Computed values

formula	symmetry	case	method	remark	cell volume per atom [Å3/atom]	experimental value
TiCo3Pt5	Imm2	-	DFT (PBEsol)	-	13.5	-
FeZnGe2O6	R3	-	r2SCAN meta-GGA	-	10.0	-
27H-SiC	-	(0001) biaxial strain, ε = -0.5%	MACE-MPA-0 (machine-learned potential)	-	10.5	unstrained SiC (24-layer polytype, R3m): volume 10.37 Å³/atom (diffraction)
Cs2MnCl4	I4/mmm	-	HSE06 hybrid DFT	not the ground state	32.7	-